First-principles data

With rVV10, we obtain for In1 P2 Y1 (No. 123) an incompressibility of 74 GPa.

With r2SCAN meta-GGA, we obtain for Mn1 O2 (No. 102) (-0.5% strain applied along the [110] axis) a directionally averaged hole effective mass (harmonic mean) of 1.709 m0, a largest atomic spin magnetic moment of 2.386 μB, a strain energy of 0.338 meV atom⁻¹ and an axial stress under uniaxial loading (tensile positive) of -2.380 GPa. Experiment gives unstrained Mn1 O2 (rutile, P42/mnm) an ordered moment of 2.34 μB (for Mn, neutron scattering).

With DFT (PBEsol), we obtain for ordered Hg₀.₅Zn₀.₅S₀.₆₂₅Se₀.₃₇₅ (No. 8) (+1% strain applied along the [100] axis) a strain energy of 0.462 meV atom⁻¹ and an axial stress under uniaxial loading (tensile positive) of 0.653 GPa.

With DFT (PBE), we obtain for I1 Sb1 Zn2 (No. 187) (lattice parameters set to Zn₂AsI values) an electronic density of states at the Fermi level N(EF) of 0.308 states/eV per atom and an average Fermi velocity of 7.882 10⁵ m/s.